Formula & Symmetry & Case & Functional & Remark & Volume [Å³/atom] & observed \\
\hline
C15 Fe$_2$Zr & - & - & MS-B86bl & - & 14 & volume = 14.83 Å³/atom (diffraction) \\
2H-MoTe$_2$ & P6$_3$/mmc & +0.75% biaxial strain in the (11-20) plane & r²SCAN+rVV10 & - & 26 & unstrained MoTe2 (P63/mmc): volume = 24.96 Å³/atom (diffraction) \\
Cl$_6$KNiRh & P$\bar{3}$1m & - & PET-OMat-S (machine-learned potential) & - & 28 & - \\
Al$_3$As$_2$B$_3$Sb$_4$ & P3m1 & -0.8% biaxial strain in the (0001) plane & r²SCAN+SOC & - & 22 & - \\
GaIn$_2$PtZr$_4$ & I4/mmm & - & PET-MAD-S 1.6 (machine-learned potential) & - & 20 & - \\
TiAgAl & P63/mmc & - & EAM (force field) & - & 18 & - \\
HfNbSi$_2$TaW & Cm & - & PET-MAD-S 1.6 (machine-learned potential) & - & 16 & - \\
Ni3Ag2Al & C2/m & - & PET-OMat-S (machine-learned potential) & doubtful & 13 & - \\